Computed values

r²SCAN+rVV10 run on Ba(SH)Br in P63mc finished: computed band gap = 3.97 eV
r²SCAN run on ScSnH in Pnma finished: bulk modulus = 60 GPa
Boltzmann equation in the hybrid HSE06, with Ga's mass set to 114.8 run on CuZn2GaS4 in I-42m, temperature: 300, mass of: Ga, mass: 114.8 finished: mean lattice thermal conductivity at 300 K by the Boltzmann equation in HSE06, with one element's mass changed = 15.68 W/(m K), lattice thermal conductivity in its best direction at 300 K by the Boltzmann equation in HSE06, with one element's mass changed = 16.07 W/(m K), lattice thermal conductivity in its worst direction at 300 K by the Boltzmann equation in HSE06, with one element's mass changed = 15.49 W/(m K), ratio of the best direction's lattice thermal conductivity to the worst's at 300 K by the Boltzmann equation in HSE06, with one element's mass changed = 1.04, mean lattice thermal conductivity with one isotope of each element at 300 K by the Boltzmann equation in HSE06, with one element's mass changed = 15.92 W/(m K), mean width of the phonons, as a share of their frequency, at 300 K by the Boltzmann equation in HSE06, with one element's mass changed = 2.17 %
DD-r²SCANH with spin-orbit coupling run on LiNbN2 in Pnma finished: computed band gap = 2.15 eV
Meep, on r²SCAN with the gap of HSE06 run on CdBeGe2N4 in I-4 finished: wire-grid extinction ratio at 193 nm = 21.6 dB, wire-grid transmittance at 193 nm = 20 %
r²SCAN run on Ti3CrAl2 in Cmmm finished: formation energy = -0.29 eV per atom
HSE06 run on RhTiSbO6 in P312 finished: computed least direct gap = 2.97 eV
r²SCAN run on HfTiN in Cmmm finished: formation energy = -1.39 eV per atom
GGA-PBEsol run on Zr2NiAl3 in R-3m, (02-21) surface, no spin finished: surface energy = 1.92 J/m²
perturbation theory (r²SCAN) run on Mg4ZnSe5 in P21, temperature: 900, bands: hse06, carriers: electrons, doping: 19 finished: electronic permittivity, as AMSET was given it = 4.6
r²SCAN+rVV10 run on Si2TeSe2 in Cc finished: lattice thermal conductivity in its best direction at 300 K by the Boltzmann equation in r2SCAN = 0.74 W/(m K)
r²SCAN+U run on monoclinic Gd2Mo3O12, (0 1 0) slab finished: surface energy = 0.48 J/m²
Boltzmann equation in r²SCAN+U run on NaMnSi2O6 in C2/c finished: share of the lattice thermal conductivity that is tunnelling between modes at 300 K by the Boltzmann equation in r2SCAN+U = 7.26 %, mean width of the phonons, as a share of their frequency, in r2SCAN+U at 300 K = 1.5 %
HSE06 run on wolframite NiWO4 finished: computed least direct gap = 4.06 eV, computed band gap with spin-orbit coupling = 3.93 eV [observed: band gap 3.0 eV (monoclinic wolframite, powder, 300 K, optical absorption); NiWO4 (P2/c): smallest direct gap 3.0 eV (nanostructure, UV-Vis-NIR absorbance)]
isotropic Eliashberg theory in r²SCAN run on AlB2-type YB2 in P6/mmm finished: superconducting temperature by isotropic Eliashberg theory = 0.9 K
r²SCAN run on HfMoO4 in C2/m, (2 0 -1) slab finished: ionization potential = 5.29 eV
Boltzmann equation in r²SCAN run on AgHg2InTe4 in I-42m finished: share of the lattice thermal conductivity that is tunnelling between modes at 300 K by the Boltzmann equation in r2SCAN = 9.00 %, mean width of the phonons, as a share of their frequency, at 300 K by the Boltzmann equation in r2SCAN = 6.10 %
r²SCAN run on Zr3O in R32 finished: mean ε2 of the transitions between bands from 800 to 2500 nm = 34.7, mean absorption of a small sphere in water from 700 to 1350 nm = 4.6 μm² per μm³, mean absorption of a small sphere in water from 400 to 700 nm = 13.3 μm² per μm³
MPB, on r²SCAN with the gap of HSE06 run on MgAl2GeN4 in I-42m finished: least pitch of two waveguides at 450 nm = 723 nm
HSE06 run on YHfCoAs2 in P63mc finished: computed least direct gap = 0.28 eV
HSE06 run on Aurivillius-phase SrBi4Ti4O15 in Cmc21 finished: computed least direct gap = 4.20 eV, computed band gap with spin-orbit coupling = 3.71 eV, density = 7.32 g/cm³, energy above competing phases = 5 meV/atom [observed: density 7.4456 g/cm³ (orthorhombic, four-layer bismuth layer structure, ceramic, X-ray density, X-ray diffraction)]
AMSET without the carriers' screening of phonons (r²SCAN's bands fitted to HSE06's, with spin-orbit coupling) run on CsPO3 in P21/c finished: mobility of electrons at 900 K by AMSET = 4 cm²/(V s), peak power factor with electrons at 900 K by AMSET = 1.4 μW/(cm K²), Seebeck coefficient with 10¹⁹ electrons per cm³ at 900 K by AMSET = -337 μV/K, peak figure of merit with electrons at 900 K for an assumed lattice = 0.12, mobility of electrons at 900 K by AMSET along the second-best axis = 4 cm²/(V s), rate at which polar phonons scatter electrons in the pure crystal at 900 K = 887.8 per ps
r²SCAN run on CuSc5Se4 in I4/m finished: bulk modulus = 81 GPa
GGA-PBEsol run on SrPd6Sn4 in P-6m2, (11-22) slab finished: work function = 4.04 eV